DFT-r2SCAN run on Fr2WOCl5 [I4mm], +3% biaxial (001) strain at constant perpendicular cell length (remark: without LO-TO splitting) finished: highest phonon wavenumber at q = 0 (without LO–TO splitting) = 975 cm-1
DFT-PBEsol run on LaNi2Ge2 [I4/mmm] (remark: without LO-TO splitting) finished: highest phonon wavenumber at q = 0 (without LO–TO splitting) = 244 cm-1
DFT-r2SCAN run on Ga2S2Se [Cc] (remark: without LO-TO splitting) finished: highest phonon wavenumber at q = 0 (without LO–TO splitting) = 397 cm-1
DFT-PBEsol run on TaSi5C4Ge2 [P3m1] (remark: without LO-TO splitting) finished: highest phonon wavenumber at q = 0 (without LO–TO splitting) = 839 cm-1
DFT-PBEsol run on B2CSe [I-42d], at 5 GPa (remark: without LO-TO splitting) finished: highest phonon wavenumber at q = 0 (without LO–TO splitting) = 1009 cm-1
PET-MAD-S 1.6 (machine-learned potential) run on C40 tungsten silicide (remark: without LO-TO splitting) finished: highest phonon wavenumber at q = 0 (without LO–TO splitting) = 431 cm-1; vs observed: WSi2 (I4/mmm): highest zone-centre phonon 450 cm⁻¹ (film, Raman scattering)
DFT-HSE06 run on rock-salt zinc(II) sulfide [Fm-3m] (remark: without LO-TO splitting) finished: highest phonon wavenumber at q = 0 (without LO–TO splitting) = 74 cm-1; vs observed: ZnS (F-43m): highest zone-centre phonon 278 cm⁻¹ (at 16 K, by Raman scattering)
MACE-MPA-0 (machine-learned potential) run on Ca2AsSb2 [Immm] (remark: without LO-TO splitting) finished: highest phonon wavenumber at q = 0 (without LO–TO splitting) = 173 cm-1
DFT-HSE06 run on LuScIn2N4 [Cmmm] (remark: without LO-TO splitting) finished: highest phonon wavenumber at q = 0 (without LO–TO splitting) = 614 cm-1
DFT-HSE06 run on La-Au-Ga compound LaAuGa2 [R-3m], -3% isotropic strain within the (0001) plane (remark: without LO-TO splitting) finished: highest phonon wavenumber at q = 0 (without LO–TO splitting) = 203 cm-1
DFT-r2SCAN run on Co-Zn compound Co4Zn [I4/m], at p = 4 GPa (remark: without LO-TO splitting) finished: highest phonon wavenumber at q = 0 (without LO–TO splitting) = 280 cm-1
DFT-PBEsol run on Ti-Co-Al compound Ti2Co3Al [Cmmm] (remark: without LO-TO splitting) finished: highest phonon wavenumber at q = 0 (without LO–TO splitting) = 355 cm-1
DFT (LDA) run on Sr2Cd2SiGe [P4mm] (remark: without LO-TO splitting) finished: highest phonon wavenumber at q = 0 (without LO–TO splitting) = 233 cm-1
DFT-r2SCAN run on Ca-Rh-Pt compound Ca2RhPt3 [R-3m] (remark: without LO-TO splitting) finished: highest phonon wavenumber at q = 0 (without LO–TO splitting) = 238 cm-1
DFT-r2SCAN run on ordered Mg0.5Hg0.5S [P-4m2], -2% uniaxial deformation along [100] (remark: without LO-TO splitting) finished: highest phonon wavenumber at q = 0 (without LO–TO splitting) = 351 cm-1
DFT-PBEsol run on Ti2TaGe6 (titanium tantalum germanide) [C222] (remark: without LO-TO splitting) finished: highest phonon wavenumber at q = 0 (without LO–TO splitting) = 287 cm-1